Calculated properties

Q: What does DFT-r2SCAN give for boron-site silicon (site 1 of 5) in monoclinic Al3B5As8 (space group #8) (dopant: Si, 20%)?
A: The cell length a is 12.93 Å, the b is 3.640 Å, the lattice parameter c is 12.42 Å, the ⟨d⟩ from the doped site to its 4 NNs is 2.317 Å and the relative change in volume per atom is 5.131 %.

Q: What does MACE-MPA-0 (machine-learned potential) give for the (11-20) surface of trigonal EuZn2P2 (space group #164) (8.0 Å thin film)?
A: The surface formation energy is 0.82 J/m2.

Task: estimate the DFT-PBE result for the (11-20) surface of rhombohedral CaCN2 (space group #166) (3.7 Å thin film).
Answer: VBM depth below vacuum 5.41 eV

Task: estimate the rev-vdW-DF2 result for neutral silicon on the titanium site in rhombohedral TiSiC2 (space group #160) (28-site supercell, all Δμ = 0 relative to the elemental phases) (remark: doubtful: it includes the strain energy of another functional's geometry).
Answer: defect formation enthalpy ΔHf 0.07 eV

Q: What does DFT (LDA) give for orthorhombic ordered Ta0.5Nb0.5As0.5P0.5 (space group #44)?
A: The cell length a is 3.332 Å, the b is 3.388 Å and the lattice parameter c is 11.39 Å.

Task: estimate the SevenNet-0 (machine-learned potential) result for the (001) surface of cubic EuS (space group #225) (11.4 Å thin film).
Answer: surface formation energy 0.42 J/m2

Q: What does DFT (LDA) give for the (010) surface of orthorhombic ordered In0.5Ga0.5As0.5Sb0.5 (space group #25) (11.0 Å thin film)?
A: The VBM depth below vacuum is 4.61 eV.

Q: What does DFT-PBE give for Ga substituting for C in C (space group I41/amd) (under -1% of biaxial strain in the (001) plane, 1 in 32) (remark: doubtful: it includes the strain energy of another functional's geometry)?
A: The ΔE_sub is 8.94 eV.

Task: estimate the DFT-r2SCAN result for the (010) surface of monoclinic ordered Mg0.25Zn0.75O (space group #8) (6.5 Å thin film) (remark: doubtful: it includes the strain energy of another functional's geometry).
Answer: surface formation energy 1.26 J/m2

Task: estimate the DFT (LDA) result for Ni.
Answer: density of electronic states g(E) within roughly 0.2 eV on either side of the Fermi level 1.594 states/eV per atom, average Fermi velocity 3.005 10⁵ m/s, degree of spin polarisation around EF -79.77 % and largest local magnetic moment (spin contribution) 0.638 Bohr magnetons
Experimentally, it has an ordered moment of 0.6 μB (for Ni, reduced to saturation at 0 K).

Q: What does SevenNet-l3i5 (machine-learned potential) give for monoclinic CuHfZr (space group #12) (remark: doubtful: it relaxed to a cell whose proportions differ from the given one's by over 8%)?
A: The bulk modulus K is 94 GPa.

Q: What does PET-OMAD-S (machine-learned potential) give for the (100) surface of NbAs (space group I41md) (8.6 Å film)?
A: The surface formation energy is 2.36 J/m2.